DFT results

Bi2 Mo1 O6 (Cmce, No. 64) was studied in MACE-MPA-0 (machine-learned potential), where its atomic volume equals 14 Å^3/atom. Measurements on Bi2 Mo1 O6 (Pca21) find a volume of 13.62 Å³/atom (diffraction).